Computed values

crystal & space group & system & functional & remark & result & measured \\
\hline
Sn4As3 & R-3m & (10-14) surface & r2SCAN+rVV10 & - & surface energy γ 0.57 J/m² & - \\
SnS doped to 10^19 cm⁻³ with lithium, grown at 400 °C in 10^−2.5 bar of hydrogen with the anion chemical potential a fraction 1 of the way from the anion-poor to the anion-rich limit, and subsequently annealed at 275 °C & - & - & HSE (33% exact exchange) defect energies in mass action & hydrogen from H2 or its compound with the anion, whichever gives it the lower chemical potential & log10 of the hole concentration in cm⁻³ 19.04; log₁₀ of the charge carried by compensating defects in e per cm³ 13.19; log10 of the solid solubility limit in atoms/cm³ 19.68; thermodynamic supersaturation -0.191 eV & - \\
Ag overlayer formed on +2%-strained Pd(100) at T = 272 K and F = 0.1 ML s⁻¹ & - & - & VASP (PBE) & - & on-terrace diffusion activation energy Ea 0.507 eV; downward interlayer diffusion barrier 0.491 eV; log10 of the island density in cm⁻² 12.92; proportion of seed left uncovered after 1 monolayers 19.1 %; fraction of atoms exchanged into the seed layer 0.0 % & - \\
RhCeGe & Pnma, orthorhombic & - & DFT (r2SCAN) & - & volume per atom 19.5 Å3/atom & volume 19.69 Å³/atom (diffraction) \\
Si2O3S & Ima2 & - & r2SCAN+rVV10 & - & crystallographic density Dx 2.16 g/cm^3; energy relative to the most stable decomposition products 46 meV per atom; cohesive energy of the solid 5.98 eV atom⁻¹ & - \\
Sn3CuNi3Zr3 & P3m1, trigonal & - & DFT (r2SCAN) & - & formation energy per atom -0.58 eV atom⁻¹ & - \\
WSe2:Nb ([Nb] = 10^20.65 cm⁻³, growth temperature 1100 °C, anion share 0.52) & - & - & our DFT code (r2SCAN) & an upper limit & log₁₀ of the charge carried by compensating defects in e per cm³ 12 & - \\
ScKSeS & P3m1, trigonal & - & hybrid DFT (HSE06) & - & calculated lowest direct bandgap 2.98 eV & - \\
Y3Si5/Si (La first, Ga fraction 2/3 in plane 1, doping 3 × 10²⁰ cm⁻³) & - & - & DFT-PBEsol & - & interface separation work (W_sep) 2.46 J/m²; Fermi level depth in the slab's bands 0.00 eV & - \\
TiP & P63/mmc, hexagonal & - & DFT (r2SCAN) & - & volume per atom 15.5 Å3/atom & - \\
PtPd2Sc3Sm3 & P-62m, hexagonal & interstitial H atom & BEEF-vdW & 4f moments left out & binding energy Eb of one inserted H atom 0.59 eV; relaxation volume of one H interstitial 1.5 Å^3; difference in total cell magnetic moment (with minus without one interstitial H atom) 0.00 Bohr magnetons & - \\
VRh3 & Pm-3m & - & r2SCAN+rVV10 & - & crystallographic density Dx 11.21 g/cm^3; energy relative to the most stable decomposition products 10 meV per atom; cohesive energy of the solid 6.02 eV atom⁻¹; DOS(EF) 0.52 per eV per atom & - \\
crystal of CuScO2 with calcium doping of 10^18.1 per cm³, thermally annealed at 600 °C following 600 °C growth at anion share 0.2 and copper share 0.5 under hydrogen at 10^−1.5 bar & - & - & VASP (PBEsol with hybrid band edges) & hydrogen from H2 or its compound with the anion, whichever gives it the lower chemical potential & log10 of the hole concentration in cm⁻³ 17.35; log₁₀ of the charge carried by compensating defects in e per cm³ 16.66; thermodynamic supersaturation -0.152 eV & - \\
Au2Np & P6/mmm, hexagonal & - & DFT (r2SCAN) & - & volume per atom 22.5 Å3/atom & - \\
RhLaSi & P213, cubic & (110) surface & RPBE & - & adsorption energy of intact N2 (RPBE) -0.44 eV & - \\
NaCl-type BaS & - & - & DFT (r2SCAN) & - & crystallographic density Dx 4.24 g/cm^3; energy relative to the most stable decomposition products -330 meV per atom; cohesive energy of the solid 4.92 eV atom⁻¹ & density 4.36 g/cm³, cohesive energy 4.7 eV per atom (from formation heats) \\
strained hBN (ε = (+2%, +2%)) containing the substitutional defects C_B at (0,0) and C_N at (-1,-2) & - & - & ΔSCF with r2SCAN & - & E_triplet − EGS 1.67 eV & - \\
AlGaMgO4 & Imma, orthorhombic & - & DFT (r2SCAN) & - & calculated lowest direct bandgap 4.79 eV & - \\
Cu3BiTl2Se4 & P-1, triclinic & - & hybrid DFT (HSE06) & - & calculated bandgap energy 0.72 eV & - \\
Si:Ga (N_Ga = 10^19.71 cm⁻³, T_growth = 1200 °C) & - & - & VASP (PBEsol with hybrid band edges) & in holes, at the solubility limit & log10 of the doping limit in cm⁻³ 20.04 & - \\
Si, doped with 10^17.25 cm⁻³ In, grown at 1160 °C & - & - & VASP (PBEsol with hybrid band edges) & in holes, at the solubility limit & log10 of the doping limit in cm⁻³ 17.26 & - \\
CdI & P21/m & (001) surface & r2SCAN+D4 & - & surface energy γ 0.09 J/m² & - \\
YCaS2 & R-3m, rhombohedral & - & DFT (r2SCAN) & - & formation energy per atom -2.35 eV atom⁻¹ & - \\
simulated (HF)(H2S)(HOCl) & - & - & counterpoise-corrected MP2/CBS with CCSD(T) correction for pairs and strains & - & binding energy per monomer 16.2 kJ mol⁻¹ & - \\
RhCu2Be2 & I4/mmm & - & DFT (r2SCAN) & - & total magnetic moment per atom 0.00 μB per atom & - \\
Cs3CdBr4Cl & I4/mcm & - & r2SCAN+rVV10 & - & total magnetic moment per atom 0.00 μB per atom & - \\
Si(111) with coverages θ_P = 2/3 and θ_Cl = 1/3 at strain ε = +1.2% & - & - & VASP (PBE) & - & energy change upon grafting -0.134 eV per site; ionisation potential 5.51 eV; electron affinity 5.02 eV & - \\
NbScCa2O6 & R3, rhombohedral & element: O, temperature: 1200, vacancies: 2 & PET-MAD, by classical dynamics & an upper limit & log10 of the O tracer diffusion coefficient (or its upper bound) at 1200 K with 2% O vacancies, from MD with a universal interatomic potential -6.34 cm²/s; log₁₀ σ_O (ionic, 1200 K, 2% of O sites vacant, universal-potential MD, value or upper limit) -1.17 S/cm & - \\
CuRaN & Cmcm, orthorhombic & - & hybrid DFT (HSE06) & - & calculated bandgap energy 0.12 eV & - \\
AsTe3 & P21/m, monoclinic & spin polarization neglected & r2SCAN+rVV10 & - & formation energy per atom 0.07 eV atom⁻¹ & - \\
OsY2Li & Fm-3m, cubic & - & r2SCAN+rVV10 & - & formation energy per atom -0.17 eV atom⁻¹ & - \\
Ru3CaB2 & P6/mmm, hexagonal & - & DFT-PBEsol & - & formation energy per atom -0.25 eV atom⁻¹ & - \\